DFT results

At the r2SCAN meta-GGA level, Ta4WGeB2 (I4/mcm) shows an incompressibility of 266 GPa.

At the r2SCAN meta-GGA level, Ag2In8Ga (C2/m) shows an incompressibility of 46 GPa.

At the r2SCAN meta-GGA level, Ba2Sr3Ga2 (C2/m) shows an incompressibility of 15 GPa.

According to r2SCAN meta-GGA, V2IrN (R3m) has an incompressibility of 305 GPa.

According to r2SCAN meta-GGA, Sc4Ni2C5 (Pmm2) has an incompressibility of 165 GPa.

According to r2SCAN meta-GGA, Sr2Ag4InGe3 (P-4m2) has an incompressibility of 64 GPa.

At the r2SCAN meta-GGA level, TaFe4Ir (F-43m) shows an incompressibility of 208 GPa.

At the r2SCAN meta-GGA level, Mg5In6Ga (Immm) shows an incompressibility of 48 GPa.

According to r2SCAN meta-GGA, Ce(TeO3)2 (P21/c) has an incompressibility of 46 GPa.

At the r2SCAN meta-GGA level, NaSbP2S6 (P21/c) shows an incompressibility of 20 GPa.

At the r2SCAN meta-GGA level, LaSc2In2 (P4/mbm) shows an incompressibility of 62 GPa.

According to r2SCAN meta-GGA, Ba2AuZnGe2 (P-6m2) has an incompressibility of 49 GPa.

At the r2SCAN meta-GGA level, Ti5Ru4In (P4/mmm) shows an incompressibility of 180 GPa.

At the r2SCAN meta-GGA level, Y4MgZn2Al (R-3m) shows an incompressibility of 58 GPa.

According to r2SCAN meta-GGA, MgCrTeO6 (P-31c) has an incompressibility of 186 GPa.

Experimentally, LaNiO3 (R-3c) has a bulk modulus of 188 GPa (powder, room-temperature measurement). According to r2SCAN+U, LaNiO3 (P4/mbm) has an incompressibility of 180 GPa.

At the r2SCAN meta-GGA level, CaCu2GaF8 (C2/m) shows an incompressibility of 73 GPa.

At the r2SCAN meta-GGA level, Mg2ZrSn (P4/mmm) shows an incompressibility of 74 GPa.

At the r2SCAN+rVV10 level, SrLa2Se3 (P-3m1) shows an incompressibility of 63 GPa.

According to r2SCAN meta-GGA, Ca2TaPt4Ga3 (P-4m2) has an incompressibility of 127 GPa.

At the r2SCAN meta-GGA level, Hf2CoCu3Al2 (P3m1) shows an incompressibility of 144 GPa.

At the r2SCAN meta-GGA level, SrLaIn (P63/mmc) shows an incompressibility of 35 GPa.

According to r2SCAN meta-GGA, Zr3TiMn8 (P3m1) has an incompressibility of 84 GPa.

At the r2SCAN meta-GGA level, CeCr4Al8 (I4/mmm) shows an incompressibility of 90 GPa.

According to r2SCAN meta-GGA, Fe7Ge3 (C2/m) has an incompressibility of 142 GPa.

According to r2SCAN meta-GGA, La5NiGe2 (Pbam) has an incompressibility of 53 GPa.

At the r2SCAN meta-GGA level, La2Ni3IrGe4 (P-4m2) shows an incompressibility of 128 GPa.

According to r2SCAN meta-GGA, Sr3UN4 (P2/c) has an incompressibility of 106 GPa.

At the r2SCAN+rVV10 level, C8H6CrO4 (P-1) shows an incompressibility of 11 GPa.

At the r2SCAN+U level, CsMnF4·2H2O (C2/c) shows an incompressibility of 22 GPa.

According to r2SCAN meta-GGA, SrBi7Ti6O24 (P1) has an incompressibility of 88 GPa.

According to r2SCAN meta-GGA, ErFeC2 (Amm2) has an incompressibility of 163 GPa.